First-principles data

Formula & Space group & System & Theory & Remark & Result & experimental value \\
\hline
NiPS$_4$ & - & 2D slab & SevenNet-0 (machine-learned potential) & - & formation enthalpy -0.2 eV/atom & - \\
Ba$_2$ZrTiO$_6$ & P4/mmm & uniaxial strain ∥ [110]: +1.2% & GGA-PBE & doubtful & electron effective mass 0.73 m0 & - \\
WMoS4 & P-6m2 & +2% biaxial strain in the (0001) plane, other dimensions held & GFN1-xTB (tight binding) & doubtful: it relaxed to a cell whose proportions differ from the given one's by over 8% & softest optical mode frequency at q = 0 (negative if unstable) 20.67 cm-1 & - \\
zinc indium selenide & Aem2 & - & GGA-PBEsol & - & theoretical VBM–CBM gap 0.9 eV & ZnIn2Se4 (I-4): band gap = 1.82 eV \\
Ca$_2$TiSnO$_6$ & P4/mmm & - & GGA-PBEsol & doubtful: it includes the strain energy of another functional's geometry & formation enthalpy -2.7 eV/atom & - \\
CuZr2 & I4/mmm & - & r²SCAN & - & cell volume per atom 19 A^3/atom & volume = 19.33 Å³/atom (diffraction) \\
tusionite (MnB$_2$SnO$_6$) & - & - & r²SCAN & - & highest spin magnetic moment among all atomic sites 4.600 Bohr magnetons & - \\
GeCdZn$_4$O$_6$ & Cm & - & SevenNet-l3i5 (machine-learned potential) & - & bulk elastic modulus 100 GPa & - \\
aluminum antimonide & F$\bar{4}$3m & - & LAK & - & bulk elastic modulus 52 GPa & bulk modulus = 58.2 GPa \\
TeSe$_3$ & Fmmm & - & r²SCAN & - & formation enthalpy 0.2 eV/atom & - \\
GeBiSbTe4 & No. 119 & - & GGA-PBE & - & formation enthalpy 0.0 eV/atom & - \\
copper(II) tungstate & P$\bar{1}$ & uniaxial strain ∥ [010]: -0.5% & GGA-PBE & - & cell volume per atom 12 A^3/atom & unstrained CuWO4 (P-1): volume = 11.02 Å³/atom (diffraction) \\
MnFePtNi & Pmmm & - & DFT-LDA & doubtful: it includes the strain energy of another functional's geometry & formation enthalpy 0.1 eV/atom & - \\
SrMgBr$_4$ & P4/mmm & - & GGA-PBEsol & - & electron effective mass 0.30 m0 & - \\
TaW2Mo2C5 & P-6m2 & - & GGA-PBEsol & - & formation enthalpy -0.2 eV/atom & - \\
alpha-AgGaO2 & R-3m & - & GGA-PBEsol & without LO-TO splitting & maximum zone-center phonon frequency (no LO-TO splitting) 653 cm-1 & highest zone-centre phonon = 674 cm⁻¹ (3-layer polytype, powder, Raman) \\